Computed values

compound & space group & case & measured & functional & remark & result \\
\hline
WMo₂N₃ & Cm, monoclinic & - & - & PET-MAD-S 1.6 (machine-learned potential) & - & Hill-averaged shear modulus GH 170.0 GPa; VRH Young's modulus 431.6 GPa; energy per atom referenced to the C2/m-ordered phase with 33% unlike pairs 1.593 meV/atom; νH 0.269; vL (polycrystal) 6.820 km s⁻¹; transverse acoustic velocity vT in polycrystalline form 3.832 km s⁻¹ \\
GeSi₂N₄ & Pm, monoclinic & under biaxial strain of +2% in the (001) plane, other dimensions fixed & - & GFN1-xTB (tight binding) & - & hole eff. mass (directional harmonic avg.) 2.012 m_e; total energy per atom referenced to zero strain 11.39 meV/atom; mean biaxial stress (tension positive) 7.433 GPa \\
CuSbN2 & I-42d & - & - & DFT-LDA & doubtful: the gap is so narrow that the bands may be crossed or inverted & calculated minimum direct band gap 0.052 eV \\
TiRuAgAl & F-43m & - & - & DFT (PBEsol) & - & electronic DOS in a window of about ±0.2 eV centered on the Fermi energy 0.746 states/eV per atom; Fermi velocity averaged over the Fermi surface 3.675 10⁵ m/s \\
Ru₂PdNiSi₄ & Pm, monoclinic & - & - & DFT (PBE) & - & electronic DOS in a window of about ±0.2 eV centered on the Fermi energy 0.326 states/eV per atom \\
V6PtPd & P4/mmm & - & - & DFT (r2SCAN) & - & average volume per atom 13.7 Å³ per atom \\
Sr₃MgCoO₆ & R-3c, rhombohedral & opposite spins on successive (0001) layers & - & DFT (PBEsol) & - & ρ_calc 5.291 g/cc; average nearest-neighbor distance 2.084 Å \\
Fe₂CoPtNi₄ & Pmmm, orthorhombic & - & - & optB88-vdW & - & electronic DOS in a window of about ±0.2 eV centered on the Fermi energy 0.683 states/eV per atom; spin polarization near EF -46.78 %; largest local magnetic moment (spin contribution) 2.798 μB \\
ordered Sn₀.₅Ge₀.₅Te & - & two-dimensional structure, ε_biax = +2% in plane & - & GLLB-SC & - & calculated minimum direct band gap 1.465 eV \\
BaSrHf2O6 & Amm2 & - & - & SevenNet-0+D3(BJ) (machine-learned potential) & - & ΔEf -3.50 eV atom⁻¹ \\
Ru3Cu & Pmm2 & - & - & DFT (r2SCAN) & - & ΔEf 0.24 eV atom⁻¹ \\
gamma-magnesium orthosilicate & - & - & volume 9.36 Å³/atom (diffraction) & DFT (PBEsol) & - & average volume per atom 9.4 Å³ per atom \\
Co₂PdNi & R-3m, rhombohedral & (0001) biaxial strain, ε = -1% & - & EAM (force field) & - & average volume per atom 12.1 Å³ per atom \\
ordered Sn₀.₅Si₀.₅O₂ & C2, monoclinic & constrained to the GeSiO₄ lattice & - & DFT (PBEsol) & - & lowest optical phonon frequency at Γ (imaginary shown as negative) 40.19 1/cm \\
In2PAs & Ima2 & - & - & PET-OMAD-S (machine-learned potential) & - & average volume per atom 26.8 Å³ per atom \\
LiLu₄AlSe₈ & F-43m, cubic & (110) biaxial strain, ε = -2.4% & - & PET-MAD-S 1.6 (machine-learned potential) & - & total energy per atom referenced to zero strain 8.751 meV/atom; mean biaxial stress (tension positive) -2.253 GPa \\
Al₃AsSb₂ & P-4m2, tetragonal & uniaxial strain ε = +2.25% along [001] & - & DFT (PBE) & - & conduction-band effective mass 0.10 m_e \\
Sb2SeTe2 & - & sheet, -0.5% uniaxial strain along a shortest lattice vector & - & PW91 & - & calculated band gap Eg 0.86 eV \\
BaSrZr₂O₆ & P4/mmm, tetragonal & (001) biaxial strain, ε = +3% & - & DFT (PBEsol) & - & conduction-band effective mass 0.51 m_e \\
MgAl2O4 & Imma & +2.4% biaxial strain in the (010) plane & unstrained MgAl2O4 (cubic spinel, Fd-3m): highest zone-centre phonon 768 cm⁻¹ (single crystal, confocal Raman) & rigid-ion Morse (force field) & without LO-TO splitting & top zone-centre optical mode 846 1/cm \\
MgHfO₃ (magnesium hafnate) & I4/mcm, tetragonal & - & - & DFT-LDA & - & ΔEf -3.39 eV atom⁻¹ \\
TiSiTe2 & Pmm2 & - & - & DFT (r2SCAN) & - & density of states at the Fermi level 0.438 states/eV per atom \\
Pt₅InPb & P4/mmm, tetragonal & - & - & DFT (PBE) & - & unit-cell parameter a 4.020 Å; length of lattice vector c 8.057 Å; ρ_calc 16.55 g/cc; average nearest-neighbor distance 2.840 Å \\
AgGaO2 & P3m1 & - & - & DFT-LDA & - & lowest optical phonon frequency at Γ (imaginary shown as negative) 16.88 1/cm \\